Simulation summary

With DFT-r2SCAN, we obtain for AlGa2AuSb4 (space group C2/m) an average volume per atom of 24.0 Å³ per atom.

Calculations on 2H-aluminium phosphide ((0001) biaxial strain, ε = -1%) with GFN1-xTB (tight binding) yield an average volume per atom of 21.2 Å³ per atom.

With DFT (LDA), we obtain for RuPd2Al3 (space group P4/mmm) an average volume per atom of 13.5 Å³ per atom.

Calculations on Ba2Rb2AsSb (space group P4mm) with DFT-r2SCAN yield an average volume per atom of 47.7 Å³ per atom.

Calculations on InS (space group P63/mmc) with HSE06+D3 yield an average volume per atom of 26.8 Å³ per atom. Measurements on InS (Pnnm) find a volume of 23.29 Å³/atom (diffraction).

With DFT-r2SCAN, we obtain for CuSr2O4 (space group I4/mmm) an average volume per atom of 13.0 Å³ per atom.

Calculations on Al5Pt (space group C2/m) with DFT-PBEsol yield an average volume per atom of 15.3 Å³ per atom.

With PET-OMat-S (machine-learned potential), we obtain for PdV2 (space group Fmmm) an average volume per atom of 14.0 Å³ per atom.